Calculated properties

HSE06 predicts that a Se-for-Te substitution (Se(Te)) in WMo2S5Te (P3m1) (1 in 7) has a calculated widest gap in the density of states around EF of 0.413 eV and a calculated electronic gap between occupied and empty levels of 0.413 eV. HSE06 gives a neutral Zn-on-Cd antisite in CdZn3Se4 (Cm) (32-atom cell) a calculated widest gap in the density of states around EF of 2.105 eV and a calculated electronic gap between occupied and empty levels of 2.105 eV. In the lab, CdZn3Se4 (alloy, F-43m) shows a band gap of 2.46 eV (film, 15 K, photoluminescence). HSE12+SOC predicts that a Te-for-S substitution (Te(S)) in CdHg2S2Se (Cmc21) (1 in 12) has a calculated widest gap in the density of states around EF of 0.929 eV and a calculated electronic gap between occupied and empty levels of 0.929 eV. HSE06 predicts that an Ag-for-Cu substitution (Ag(Cu)) in chalcopyrite CuAlSe2 (25% Ag) has a calculated widest gap in the density of states around EF of 2.225 eV and a calculated electronic gap between occupied and empty levels of 2.225 eV. Experiment gives undoped CuAlSe2 (chalcopyrite, I-42d) a band gap of 2.7 eV (direct). BEEF-vdW gives CdSb2Se4 (C2/m) a calculated widest gap in the density of states around EF of 0.721 eV and a calculated electronic gap between occupied and empty levels of 0.721 eV. MS-PBEl predicts that a Lu-for-Zr substitution (Lu(Zr)) in K2PbZrTe4 (P2/m) (1 in 4) has a calculated widest gap in the density of states around EF of 0.643 eV and a calculated electronic gap between occupied and empty levels of 0.000 eV. SOGGA predicts that perovskite GdScO3 has a calculated widest gap in the density of states around EF of 3.312 eV and a calculated electronic gap between occupied and empty levels of 3.312 eV. mTASK gives Mg2VO3 (C2/m) a calculated widest gap in the density of states around EF of 2.502 eV and a calculated electronic gap between occupied and empty levels of 2.502 eV. HSE06 gives CuCoNiO4 (Imma) (remark: doubtful: a missing or small moment may come from starting with too little spin, or none) a calculated widest gap in the density of states around EF of 0.737 eV and a calculated electronic gap between occupied and empty levels of 0.737 eV. HSE06+D3(BJ) predicts that As substituting for Se (site 2 of 4) in HfZrSn2Se8 (P-3m1) (1 in 24) (remark: doubtful) has a calculated widest gap in the density of states around EF of 0.641 eV. AM05 gives Sr3CaO4 (Pm-3m) a calculated widest gap in the density of states around EF of 3.246 eV and a calculated electronic gap between occupied and empty levels of 3.246 eV. r2SCAN+rVV10 gives a Fe-for-Ru substitution (Fe(Ru)) in Mg2RuH4 (Cmcm) (1 in 8) a calculated widest gap in the density of states around EF of 1.119 eV and a calculated electronic gap between occupied and empty levels of 1.119 eV. vdW-DF3-opt2 gives Zr3GeO8 (I-42m) a calculated widest gap in the density of states around EF of 4.098 eV and a calculated electronic gap between occupied and empty levels of 4.098 eV. LAK gives a neutral native O interstitial (O(i)) in Hf3TiO8 (P-43m) (24-atom cell) a calculated widest gap in the density of states around EF of 3.830 eV and a calculated electronic gap between occupied and empty levels of 3.830 eV. HSE06 predicts that a neutral B monovacancy (V(B)) in MgB2C2 (Pnnm) (60-atom cell) has a calculated widest gap in the density of states around EF of 0.833 eV, a calculated electronic gap between occupied and empty levels of 0.833 eV, a net spin magnetization integrated over the cell of 1 Bohr magnetons and a largest local magnetic moment (spin contribution) of 0.251 Bohr magnetons. HSE06 predicts that Ba2GeAs2 (P21/c) has a calculated widest gap in the density of states around EF of 0.912 eV and a calculated electronic gap between occupied and empty levels of 0.912 eV. r2SCANh gives monoclinic AlNbO4 a calculated widest gap in the density of states around EF of 4.947 eV and a calculated electronic gap between occupied and empty levels of 4.947 eV. HSE06 gives a Ga-for-Zn substitution (Ga(Zn)) in ZnInAsSe (R3m) (1 in 7) a calculated widest gap in the density of states around EF of 0.587 eV and a calculated electronic gap between occupied and empty levels of 0.000 eV. HISS gives a neutral Zn-on-Hg antisite defect (Zn(Hg)) (site 3 of 3) in CdHg6ZnS8 (P-42m) (32-atom cell) a calculated widest gap in the density of states around EF of 1.386 eV and a calculated electronic gap between occupied and empty levels of 1.386 eV. vdW-DF3-opt2 predicts that YAlO3 (Pnma) has a calculated widest gap in the density of states around EF of 5.675 eV and a calculated electronic gap between occupied and empty levels of 5.675 eV. HSE06 gives CdZn2S2Te (Imm2) a calculated widest gap in the density of states around EF of 1.502 eV and a calculated electronic gap between occupied and empty levels of 1.502 eV. HSE06 predicts that Ga6AlP2As5 (Cm) has a calculated widest gap in the density of states around EF of 1.840 eV and a calculated electronic gap between occupied and empty levels of 1.840 eV. r2SCAN+D3(BJ) predicts that a Bi-for-As substitution (Bi(As)) in Cu3AsS4 (Pmn21) (1 in 4) has a calculated widest gap in the density of states around EF of 1.052 eV and a calculated electronic gap between occupied and empty levels of 0.000 eV. In experiments on undoped Cu3AsS4 (Pmn21), the band gap is 1.24 eV. HSE06 predicts that NaBeAs (P63/mmc) has a calculated widest gap in the density of states around EF of 1.979 eV and a calculated electronic gap between occupied and empty levels of 1.979 eV. r2SCAN0 gives a neutral Ge-on-Se antisite (site 1 of 7) in Sn2Ge2SSe7 (P3m1) (36-atom cell) (remark: doubtful: a label or description may not fit the structure that was computed) a calculated widest gap in the density of states around EF of 0.886 eV and a calculated electronic gap between occupied and empty levels of 0.886 eV. PBEsol gives a neutral Bi-on-Sb antisite defect (Bi(Sb)) in K4Ag2SbBi (Amm2) (32-atom cell) a calculated widest gap in the density of states around EF of 1.036 eV and a calculated electronic gap between occupied and empty levels of 1.036 eV. LAK gives WAlO4 (C2/m) a calculated widest gap in the density of states around EF of 1.614 eV and a calculated electronic gap between occupied and empty levels of 1.614 eV. HSE06 predicts that a neutral Ca monovacancy (V(Ca)) (site 1 of 2) in KCa2O6I (R3) (40-atom cell) has a calculated widest gap in the density of states around EF of 3.071 eV, a calculated electronic gap between occupied and empty levels of 0.270 eV, a net spin magnetization integrated over the cell of 2 Bohr magnetons and a largest local magnetic moment (spin contribution) of 0.429 Bohr magnetons. MS-B86bl predicts that a Bi-for-Mg substitution (Bi(Mg)) (site 1 of 3) in Mg3Sc2SiO8 (Cm) (1 in 6) has a calculated widest gap in the density of states around EF of 2.524 eV and a calculated electronic gap between occupied and empty levels of 0.754 eV. r2SCANh predicts that Cs6Ca6SeI17 (Cm) has a calculated widest gap in the density of states around EF of 2.728 eV, a calculated electronic gap between occupied and empty levels of 1.782 eV and a largest local magnetic moment (spin contribution) of 0.724 Bohr magnetons. HSE06 predicts that a neutral native Cd interstitial (Cd(i)) in CdHgZn6Se8 (P-42m) (32-atom cell) has a calculated widest gap in the density of states around EF of 0.408 eV and a calculated electronic gap between occupied and empty levels of 0.306 eV. HSE06 gives Ni substituting for Ag in RbAgZnSe2 (C2/m) (1 in 6) (remark: doubtful) a calculated widest gap in the density of states around EF of 2.331 eV.